Crystal; Space group; System; Method; Remark; Result; lab value
hexagonal ZrPtGa; #189; -; vdW-DF3-opt2; -; density of states within about 0.2 eV of the Fermi level 0.282 states/eV per atom; -
cubic Hf15Ru; #221; -; r2SCAN meta-GGA; -; volume 21.5 Å³/atom; -
tetragonal ordered Ge0.5Si0.5O2; #113; (001) in-plane biaxial strain of +1.6%; PET-OMAD-S (machine-learned potential); -; "energy relative to the unstrained cell 5.430 meV/atom; mean in-plane stress, positive in tension 6.050 GPa"; -
CuFe2Se4; C2/m; -; r2SCAN+rVV10; -; "density of states within about 0.2 eV of the Fermi level 0.606 states/eV per atom; spin polarisation near the Fermi level 22.58 %; largest spin moment on one atom 2.943 μB"; -
ZrTiAs2Se2; C2/m; -; MS-B86bl; doubtful: it includes the strain energy of another functional's geometry; formation energy -1.00 eV/atom; -
K4Ag3AuZr2S8; C2; -; HSE06 hybrid DFT; -; mean electron effective mass 0.39 m_e; -
trigonal Ta2Co8NiGa; #156; -; MACE-MPA-0 (machine-learned potential); -; bulk modulus 202 GPa; -
LaIrSbO6; P312; -3% biaxial strain in the (0001) plane; r2SCAN meta-GGA; -; "reflectance at 589 nm 14.70 %; refractive index at 589 nm 2.243; extinction coefficient at 589 nm 0.025; refractive index at 193 nm 2.576; extinction coefficient at 193 nm 1.198"; -
tetragonal Sc4ZrFe5; #123; -; HSE06 hybrid DFT; -; net magnetic moment 0.93 μB/atom; -
Hf2TaZrS8; P3m1; -; vdW-DF-C09; -; density of states within about 0.4 eV of the Fermi level 0.239 states/eV per atom; -
monoclinic PtV2Se6; #12; FM spin arrangement; r2SCAN+D3(BJ); -; volume 20.7 Å³/atom; -
Sc3As2Se; P-3m1; -; SCAN; -; density of states within about 0.2 eV of the Fermi level 0.275 states/eV per atom; -
orthorhombic Ta2Ni5Pd5; #47; ε_[010] = -1%, uniaxial; BEEF-vdW; -; "density of states within about 0.4 eV of the Fermi level 0.793 states/eV per atom; energy relative to the unstrained cell 0.669 meV/atom; uniaxial stress, positive in tension -1.539 GPa"; -
rhombohedral ordered Cd0.375Mg0.625Se0.5Te0.5; #160; -; PET-OMat-S (machine-learned potential); -; lowest optical phonon at the zone centre (negative if imaginary) 15.64 cm⁻¹; -
monoclinic PbSi4C5; #8; -; DFT (PBEsol); -; hole mass (harmonic mean over directions) 0.613 m_e; -
orthorhombic ordered Sn0.25Ge0.75Te; #47; -; PET-OMAD-S (machine-learned potential); -; formation energy -0.13 eV/atom; -
monoclinic Mn3AsCl2Br; #6; (010) in-plane biaxial strain of -1.5%; DFT (PBEsol); -; "lattice constant a 6.605 Å; lattice constant b 3.907 Å; lattice constant c 7.281 Å; density 3.451 g/cm³; mean distance to the nearest neighbour 2.418 Å; shortest distance from As to its first shell of neighbours 2.441 Å"; -
ZrSi4C5; P3m1; -; DFT-LDA; doubtful; hole mass (harmonic mean over directions) 0.745 m_e; -
monoclinic ordered Sr0.5Ca1.5RuGa; #8; -; HSE06 hybrid DFT; -; density of states within about 0.4 eV of the Fermi level 0.551 states/eV per atom; -
In3Ga5As8; R3m; R3m order with 25% unlike pairs; HSE06 hybrid DFT; -; theoretical band gap 0.59 eV; -
monoclinic PtSnSe3; #12; -; r2SCAN+rVV10; -; hole mass (harmonic mean over directions) 0.888 m_e; -
Ti2InGe; P4/mmm; -; vdW-DF-C09; doubtful: it includes the strain energy of another functional's geometry; formation energy -0.35 eV/atom; -
orthorhombic Ru4CoNi3; #44; -; r2SCAN meta-GGA; -; bulk modulus 269 GPa; -
MgSnS2; Pmm2; -; r2SCAN meta-GGA; -; formation energy -0.96 eV/atom; -
HgMg5Se4Te2; P3m1; -; DD-RSH-CAM; -; theoretical band gap 1.73 eV; -
trigonal Hf4MoS8Te2; #156; -; r2SCAN+rVV10; -; volume 23.0 Å³/atom; -
kesterite-type copper zinc germanium sulfide; -; -; DFT (PBEsol); -; "onset of strong absorption (10 per μm) 1.482 eV; reflectance at 589 nm 26.58 %; refractive index at 589 nm 2.785; extinction coefficient at 589 nm 0.921; refractive index at 193 nm 2.438; extinction coefficient at 193 nm 2.156"; refractive index 2.65 (at 886 nm, variable-angle spectroscopic ellipsometry)
HfNbSi2C4; P3m1; -; PET-OMat-S (machine-learned potential); -; lowest optical phonon at the zone centre (negative if imaginary) 48.69 cm⁻¹; -
B2 MnRh; -; uud state; DFT (PBEsol); -; net magnetic moment 0.68 μB/atom; -
monoclinic MoTlOCl4; #5; ε_[001] = +3%, uniaxial; TASK; -; largest spin moment on one atom 0.957 μB; -
tetragonal magnesium hafnate (MgHfO3); #99; -; r2SCAN meta-GGA; -; mean electron effective mass 0.42 m_e; -
tetragonal CoCuIn; #107; -; WC; -; "elastic constant C13 140.7 GPa; elastic constant C33 176.6 GPa; elastic constant C44 88.25 GPa; Poisson's ratio (Hill average) 0.360; longitudinal speed of sound in a polycrystal 4.801 km/s; transverse speed of sound in a polycrystal 2.243 km/s"; -